DFT results

formula	space group	system	experimental value	method	remark	calculated band gap [eV]
tetragonal Ti₃MoRu₃Co	P4mm, tetragonal	+1% biaxial strain in the (100) plane	-	HSEsol	-	0.00
trigonal LaNiO₆Br	P312, trigonal	-	-	HISS	not the ground state	4.27
tetragonal Al₂GeSe	I4̄2d, tetragonal	-2.4% biaxial strain in the (001) plane, other dimensions held	-	optB88-vdW	-	1.33
rhombohedral SrTl₂Se₂O₈	R3̄m, rhombohedral	-	-	optB88-vdW	-	4.02
monoclinic IrSnS₄	P2/m, monoclinic	-	-	HSE06+D3(BJ)	-	0.00
tetragonal TiTa₂Al₂	P4/mbm, tetragonal	-	-	HSE12	-	0.00
Co4PtAl5	P4/mmm	+0.8% biaxial strain in the (001) plane	-	r2SCAN	-	0.00
triclinic In₃Ga₃NP₄As	P1, triclinic	+1.5% biaxial strain in the (010) plane, other dimensions held	-	r²SCAN+D4	-	0.53
orthorhombic Cr₂B	Fddd, orthorhombic	+1.5% uniaxial strain along [100]	unstrained Cr2B (Fddd): band gap = 0 eV (a metal, no gap)	PBEsol	-	0.00
TiHf2S6	P-31m	-	-	HSE06	-	1.38
orthorhombic Ti₂P	Pnma, orthorhombic	-	-	HSE06	-	0.00
orthorhombic Hf₆Co₄Cu₅Au	Amm2, orthorhombic	at 4 GPa	-	r²SCAN+SOC	-	0.00